PBE predicts that MgCdPb$_2$O$_4$ in Pm, no. 6 has a mean electron effective mass of 0.61 electron masses.

PBEsol gives Ge$_2$ZrTiO$_6$ in Pmm2, no. 25 a mean electron effective mass of 0.44 electron masses.

PBE+D3 predicts that AlBNAs in P$\bar{6}$m2, no. 187 has a mean electron effective mass of 0.24 electron masses.

PBE predicts that m-ZrO$_2$ (biaxially strained by +3% in the (001) plane) (remark: doubtful) has a mean electron effective mass of 1.58 electron masses.

PBE predicts that NaLiAl$_2$O$_4$ in Pc, no. 7 (biaxially strained by -1% in the (100) plane) has a mean electron effective mass of 0.45 electron masses.

r2SCAN predicts that Cd3ZnSe4 in P21 has a mean electron effective mass of 0.10 electron masses.

r²SCAN+D3(BJ) predicts that MgGeAs2 in Pna21 (remark: doubtful) has a mean electron effective mass of 0.42 electron masses.

PBEsol gives Be$_3$ZnO$_4$ in Amm2, no. 38 (uniaxially strained by +2.25% along [010], zero transverse strain) a mean electron effective mass of 0.45 electron masses.

r2SCAN gives K$_2$S$_2$O$_4$ClF in Pm, no. 6 (uniaxial strain ε = -3% along [100]) (remark: doubtful) a mean electron effective mass of 0.42 electron masses.

PBE+D3(BJ) predicts that WMo$_2$S$_6$ in P3m1, no. 156 (uniaxial strain ε = -1% along [11$\bar{2}$0]) (remark: doubtful) has a mean electron effective mass of 0.59 electron masses.

PBE predicts that PbCd$_2$Se$_3$ in Imm2, no. 44 has a mean electron effective mass of 0.37 electron masses.

PBE predicts that Sr2PbTi3O9 in P4/mmm (-1% biaxial strain in the (001) plane) (remark: doubtful) has a mean electron effective mass of 0.62 electron masses.

RPBE predicts that TaNbO5 in Pmc21 has a mean electron effective mass of 0.78 electron masses.

RPBE predicts that MoO$_3$ in Pna2$_1$, no. 33 ([001], [010] shear strain component = +1.5%) has a mean electron effective mass of 0.44 electron masses.

In experiments on CdGa2S4 (I-4), the electron mass is 0.19 m_e (single crystal, in the basal plane, 10 K, analysis of measured exciton spectra). PBEsol gives CdGa$_2$S$_4$ in Fd$\bar{3}$m, no. 227 a mean electron effective mass of 0.26 electron masses.

PBE predicts that CsRbSiBrI$_5$ in Imm2, no. 44 (biaxially strained by +2.4% in the (001) plane) has a mean electron effective mass of 0.43 electron masses.